Calculated properties

compound	space group	system	functional	remark	result	lab value
Se	P3121	-1% uniaxial strain along [11-20]	PBE+D3(BJ)	-	atomic volume 24.3 Å³ per atom	unstrained Se (P3221): volume 27.10 Å³/atom (diffraction)
cubic ordered CaHf0.5Zr0.5O3	Fm-3m, no. 225	at a pressure of 3 GPa	LDA	-	calculated minimum direct band gap 3.436 eV	-
orthorhombic AuCoSi2	Pmn21, no. 31	-3.6% strain applied along the [100] axis	PBEsol	-	N(E) within ~0.2 eV of EF 0.376 states/eV per atom	-
SbI3Cl8	P-1	+1% uniaxial strain along [100]	HSE06@PBE	-	calculated minimum direct band gap 1.890 eV	-
hexagonal Pt3Ru5	P-6m2, no. 187	(0001)-plane biaxial strain: +2%	MACE-MPA-0 (machine-learned potential)	-	atomic volume 14.9 Å³ per atom	-
tetragonal AlLa6Mg	P4/mmm, no. 123	+2% strain applied along the [001] axis	PBEsol	-	unit-cell parameter a 4.921 angstrom; c-axis length 10.10 angstrom; density 6.009 g/cm³; mean distance to the closest neighbouring atom 3.465 angstrom; shortest bond length from Mg to its first coordination sphere 3.480 angstrom; distance from magnesium to the furthest atom in its first coordination sphere 3.591 angstrom	-
tetragonal ordered PbZr0.5Ti0.5O3	P4mm, no. 99	(110)-plane biaxial strain: -1.2%	PBEsol	-	atomic volume 13.3 Å³ per atom	-
SnSi2CGe2	P3m1	-	PBEsol	doubtful: the cell's symmetry or starting geometry may have kept it from a lower structure	atomic volume 19.3 Å³ per atom	-
trigonal ordered W0.5Mo0.5S0.25Se1.75	P3m1, no. 156	-	PBE+D3(BJ)	-	unit-cell parameter a 3.263 angstrom; c-axis length 25.35 angstrom; density 8.132 g/cm³; mean distance to the closest neighbouring atom 2.511 angstrom	-
orthorhombic Sn2Ni5Pd	Pmm2, no. 25	-	PET-OMat-S (machine-learned potential)	-	K0 160 GPa	-
orthorhombic ordered Mg1.5Cd0.5NI	Cmm2, no. 35	-	PBE+D3	-	CBM effective mass 0.24 m_0	-
Pb2CGe	R3m	+1.8% shear strain between [0001] and [1-100]	PBEsol	doubtful	average Fermi velocity 8.106 10⁵ m/s	-
monoclinic Al4Ir3	C2/m, no. 12	-	PBE	doubtful: it includes the strain energy of another functional's geometry	formation enthalpy -0.46 eV atom⁻¹	-
monoclinic ordered Ga0.5Al0.5Sb	Cm, no. 8	(001)-plane biaxial strain: +1.6%	LDA	-	E_strained − E_unstrained 4.328 meV/atom; average in-plane stress (σxx + σyy)/2 (tensile > 0) 1.531 GPa	-
WMoO6	P4/nmm	-0.5% biaxial strain in the (110) plane	PBEsol	without LO-TO splitting	maximum zone-center phonon frequency (no LO-TO splitting) 1053 1/cm	-
trigonal Al2YN3	P-3m1, no. 164	-	HSE06	-	calculated energy gap 1.69 eV	-
Pb6SeTe5	P-3m1	-2% uniaxial strain along [11-20]	r2SCAN	-	avg. transverse strain εT 0.626 %	-
tetragonal WZrO5	I4mm, no. 107	-	PBEsol+U	-	calculated minimum direct band gap 1.248 eV	-
tetragonal ordered Zr0.5Ti0.5S2	I-4m2, no. 119	(110)-plane biaxial strain: +2%	PBEsol	-	E_strained − E_unstrained 3.381 meV/atom; average in-plane stress (σxx + σyy)/2 (tensile > 0) 1.373 GPa	-
hexagonal HgCdSbF	P-6m2, no. 187	-	PBE+D3(BJ)	-	density 7.020 g/cm³; mean distance to the closest neighbouring atom 2.704 angstrom; unit-cell parameter a 4.683 angstrom; c-axis length 5.652 angstrom; average of the 5 shortest interatomic distances from the Sb site 2.753 angstrom	-
Cs2PdI6	I4/mmm	-0.5% biaxial strain in the (001) plane	MACE-MPA-0 (machine-learned potential)	without LO-TO splitting	maximum zone-center phonon frequency (no LO-TO splitting) 196 1/cm	-
hexagonal BiNi2Br	P-6m2, no. 187	at a pressure of 10 GPa	r2SCAN	-	N(E) within ~0.2 eV of EF 0.363 states/eV per atom; average Fermi velocity 5.338 10⁵ m/s	-
Ba2Ni2OS2F2	I4/mmm	-	PBEsol	-	formation enthalpy -1.94 eV atom⁻¹	-
hexagonal MoP (molybdenum monophosphide)	P63/mmc, no. 194	NiAs-type input structure	revTPSS	-	N(E) within ~0.2 eV of EF 0.420 states/eV per atom; average Fermi velocity 6.011 10⁵ m/s	-